B2 RuSc | DFT-r2SCAN | enthalpy of formation: -0.57 eV per atom [experiment: formation enthalpy -89 kJ/mol (powder, direct synthesis calorimetry)]
Zn₉Cd₃Tl₈Te₁₆ [P2] | DFT-r2SCAN | volume per atom: 30.5 Å³ per atom